DFT results

| formula | symmetry | case | functional | volume [Å³/atom] | experiment |
|---|---|---|---|---|---|
| B2 NiMn | - | +4.5% uniaxial deformation along [111] | r²SCAN-L | 12.7 | unstrained NiMn (Pm-3m): volume 13.23 Å³/atom (diffraction) |
| KRbTiF4Cl2 | Cm | - | DFT-PBEsol | 20.2 | - |